According to HSEsol, GdCuOSe (space group P4/nmm, no. 129) ([100] axis strained uniaxially by +2.25%) has a magnetization M of 1.75 μB/atom.

According to PBEsol, WMoPt2 (space group Pmm2) has a lowest optical phonon frequency at Γ (imaginary shown as negative) of 94.39 1/cm, a λe-ph of 0.411 and a mean free path of electrons at 300 K of 5.726 nm.

At the MACE-MPA-0 (machine-learned potential) level, LuGeS (space group P4/nmm) shows a GH of 54.95 GPa, a Young's modulus E in the Hill approximation of 137.3 GPa, an elastic modulus C11 of 183.7 GPa, an elastic modulus C12 of 72.80 GPa, an elastic modulus C13 of 47.53 GPa and an elastic modulus C33 of 133.7 GPa.

According to vdW-DF3-opt1, cadmium tin phosphide chalcopyrite has an average volume per atom of 25.3 Å^3/atom.

According to r2SCAN+D3(BJ), Ta2Se (space group P4/nmm, no. 129) (+2% equibiaxial strain in (001)) has a mean density of states in a window of roughly ±0.2 eV centred on EF of 0.535 states/eV per atom, a strain energy of 16.05 meV per atom and an average in-plane stress (σxx + σyy)/2 (tensile > 0) of 6.898 GPa.

According to HSE06, Ba4BiAsO8 (space group Cmmm, no. 65) ([100] axis strained by +1.5%, remaining dimensions unchanged) has a calculated band gap of 2.60 eV.

At the r2SCAN level, ScAgSe2 (space group R3m) (+3% uniaxial strain along [0001]) shows a unit-cell parameter a of 3.885 Å, a c-axis lattice parameter of 22.04 Å, a density of 5.373 g/cm3, a ⟨dNN⟩ of 2.652 Å, a minimum distance from Sc to its nearest neighbors of 2.682 Å and a d_max from Sc to its first coordination shell of 3.297 Å. Measurements on unstrained ScAgSe2 (orthorhombic, AgErSe2 type, P212121) find a density of 5.33 g/cm³ (X-ray density).

At the PBEsol level, Ba2ZnH6 (space group P-3m1, no. 164) shows an elastic Debye temperature θD of 370.3 K.

According to Stillinger-Weber (force field), HgZn4SSe4 (space group R3m) (+1% biaxial strain in the (10-10) plane, other dimensions held) (remark: without LO-TO splitting) has a highest-frequency Γ mode without LO–TO splitting of 424 1/cm.

At the vdW-DF3-opt2 level, orthorhombic indium monosulfide shows an average volume per atom of 23.6 Å^3/atom. Experiment gives InS (Pnnm) a volume of 23.29 Å³/atom (diffraction).

At the PBEsol level, K2ScSbTe3S (space group Pm, no. 6) ([001] axis strained uniaxially by +1.2%) (remark: without LO-TO splitting) shows a highest-frequency Γ mode without LO–TO splitting of 243 1/cm.

At the PBEsol level, FrLi3S2 (space group P-3m1, no. 164) (+1% equibiaxial strain in (10-10)) shows a lowest optical phonon frequency at Γ (imaginary shown as negative) of -71.43 1/cm, a relative permittivity εr (electronic contribution, averaged over directions) of 3.053 and a directionally averaged long-wavelength refractive index of 1.747.

At the HSEsol level, Pt3Pd3Ag3In2Ga (space group Cmm2, no. 35) shows a mean density of states in a window of roughly ±0.4 eV centred on EF of 0.234 states/eV per atom.

At the HSE06 level, KTl2TaO4 (space group Cm, no. 8) shows a calculated band gap of 3.98 eV.

According to PET-OMAD-S (machine-learned potential), Al4P3Sb (space group Amm2) (-2.4% uniaxial strain along [100]) has a strain energy of 3.474 meV per atom and a uniaxial normal stress (compression negative) of -2.062 GPa.

According to rev-vdW-DF2, Zr2Ir (space group I4/mcm, no. 140) (shear strain of +4.5% between the [100] and [001] directions) has a lowest optical phonon frequency at Γ (imaginary shown as negative) of 71.23 1/cm.